At the DFT-r2SCAN level, tetragonal LuMo$_{5}$ in P4/mmm, #123 (on the lattice of LaMo5) (remark: without LO-TO splitting) shows a highest optical phonon frequency at Γ of 233 cm⁻¹.

According to DFT-r2SCAN, tetragonal InTi$_{3}$ in I4/mmm, #139 (+1% uniaxial strain along [001]) (remark: without LO-TO splitting) has a highest optical phonon frequency at Γ of 272 cm⁻¹.

At the LDA+U level, MgCaO2 in R-3m (on the lattice of MgCdO2) (remark: without LO-TO splitting) shows a highest optical phonon frequency at Γ of 542 cm⁻¹.

According to DFT-HSE06, tetragonal Fe$_{2}$LaSi$_{2}$ in I4/mmm, #139 (remark: without LO-TO splitting) has a highest optical phonon frequency at Γ of 443 cm⁻¹.

According to DFT-PBEsol, orthorhombic Ge$_{2}$Si$_{2}$TiZr in F222, #22 (remark: without LO-TO splitting) has a highest optical phonon frequency at Γ of 387 cm⁻¹.

At the optB88-vdW level, Li3SbS4 in P-43m (remark: without LO-TO splitting) shows a highest optical phonon frequency at Γ of 427 cm⁻¹.

At the PET-OMat-S (machine-learned potential) level, cubic TiZn$_{4}$Zr in F-43m, #216 (+0.75% biaxial strain in the (001) plane) (remark: without LO-TO splitting) shows a highest optical phonon frequency at Γ of 283 cm⁻¹.

According to DFT-PBEsol, tetragonal AuMoPt$_{2}$ in P4/mmm, #123 (on the lattice of MoPt2Cu) (remark: without LO-TO splitting) has a highest optical phonon frequency at Γ of 280 cm⁻¹.

According to DFT-r2SCAN, rhombohedral Ag$_{3}$CsK$_{2}$Sb$_{2}$ in R-3m, #166 (remark: without LO-TO splitting) has a highest optical phonon frequency at Γ of 199 cm⁻¹.

According to DFT-HSE06, tetragonal BNiRh$_{2}$Sc in P4/mmm, #123 (+3% biaxial strain in the (110) plane) (remark: without LO-TO splitting) has a highest optical phonon frequency at Γ of 550 cm⁻¹.

At the MACE-MPA-0 (machine-learned potential) level, cubic CoSbZn in F-43m, #216 (remark: without LO-TO splitting) shows a highest optical phonon frequency at Γ of 178 cm⁻¹.

According to MACE-MPA-0 (machine-learned potential), monoclinic Ag$_{2}$GeHgS$_{2}$Te$_{2}$ in C2, #5 (-3% uniaxial strain along [010]) (remark: without LO-TO splitting) has a highest optical phonon frequency at Γ of 303 cm⁻¹.

At the DFT-PBEsol level, GaBP2 in P-4m2 (remark: without LO-TO splitting) shows a highest optical phonon frequency at Γ of 676 cm⁻¹.

At the DFT-r2SCAN level, MgCd2Zn5S8 in P3m1 (remark: without LO-TO splitting) shows a highest optical phonon frequency at Γ of 400 cm⁻¹.

At the HISS level, tetragonal Pd$_{2}$PtV in P4/mmm, #123 (remark: without LO-TO splitting) shows a highest optical phonon frequency at Γ of 215 cm⁻¹.

At the SevenNet-l3i5 (machine-learned potential) level, hexagonal GeHf$_{2}$N in P6$_{3}$/mmc, #194 (+2.4% biaxial strain in the (0001) plane, other dimensions held) (remark: without LO-TO splitting) shows a highest optical phonon frequency at Γ of 387 cm⁻¹.

According to DFT-HSE06, wurtzite MgTe in P63mc (-2% uniaxial strain along [11-20]) (remark: without LO-TO splitting) has a highest optical phonon frequency at Γ of 267 cm⁻¹.

At the DFT-r2SCAN level, cubic LuO$_{6}$PSr$_{2}$ in Fm-3m, #225 (remark: without LO-TO splitting) shows a highest optical phonon frequency at Γ of 845 cm⁻¹.

According to DFT-PBEsol, Ga3P2As in C222 (remark: without LO-TO splitting) has a highest optical phonon frequency at Γ of 365 cm⁻¹.

According to r2SCAN+rVV10, Mg2MnI6 in C2/m (on the lattice of Mg2CaI6) (remark: without LO-TO splitting) has a highest optical phonon frequency at Γ of 236 cm⁻¹.

At the DFT-PBEsol level, trigonal Cd$_{2}$CuPt$_{3}$ in P-3m1, #164 (remark: without LO-TO splitting) shows a highest optical phonon frequency at Γ of 241 cm⁻¹.

At the DFT-r2SCAN level, Hf3TaO in Pm-3m (+4.5% uniaxial strain along [110], other dimensions held) (remark: without LO-TO splitting) shows a highest optical phonon frequency at Γ of 465 cm⁻¹.

According to HSEsol, Sr2ScRuO6 in Fm-3m (on the lattice of Ba2ScRuO6) (remark: without LO-TO splitting) has a highest optical phonon frequency at Γ of 808 cm⁻¹.

According to DFT-r2SCAN, scheelite-type YVO4 in I41/a (+2% uniaxial strain along [001]) (remark: without LO-TO splitting) has a highest optical phonon frequency at Γ of 845 cm⁻¹. Experimentally, unstrained YVO4 (I41/a) has a highest zone-centre phonon of 829 cm⁻¹ (Raman).

According to vdW-DF-cx, monoclinic GePdTe$_{4}$ in P2/m, #10 (remark: without LO-TO splitting) has a highest optical phonon frequency at Γ of 176 cm⁻¹.

According to DFT-PBEsol, tetragonal La$_{4}$O$_{8}$Pd$_{3}$ in I4/mmm, #139 (-0.8% biaxial strain in the (001) plane) (remark: without LO-TO splitting) has a highest optical phonon frequency at Γ of 630 cm⁻¹.

At the DFT-PBEsol level, BaVNiP2 in I-4m2 (+1.6% biaxial strain in the (110) plane, other dimensions held) (remark: without LO-TO splitting) shows a highest optical phonon frequency at Γ of 408 cm⁻¹.

According to SevenNet-l3i5 (machine-learned potential), Pd2Ni in I4/mmm (+1% uniaxial strain along [001]) (remark: doubtful: it relaxed to a cell whose proportions differ from the given one's by over 8%; without LO-TO splitting) has a highest optical phonon frequency at Γ of 247 cm⁻¹.

At the DFT-r2SCAN level, rhombohedral Mo$_{2}$V$_{5}$ in R-3m, #166 (remark: without LO-TO splitting) shows a highest optical phonon frequency at Γ of 287 cm⁻¹.

At the PET-MAD-S 1.6 (machine-learned potential) level, cubic boron monoarsenide in F-43m, #216 (+1.5% uniaxial strain along [001]) (remark: without LO-TO splitting) shows a highest optical phonon frequency at Γ of 670 cm⁻¹. As measured, unstrained BAs (zinc blende, F-43m) has a highest zone-centre phonon of 697.7 cm⁻¹ (single crystal, Raman spectroscopy).

At the DFT-HSE06 level, tetragonal HfNb$_{3}$Zn$_{4}$ in I4/mmm, #139 (remark: without LO-TO splitting) shows a highest optical phonon frequency at Γ of 249 cm⁻¹.

According to DFT-r2SCAN, monoclinic AuClI$_{2}$Na$_{4}$ in P2/m, #10 (remark: without LO-TO splitting) has a highest optical phonon frequency at Γ of 195 cm⁻¹.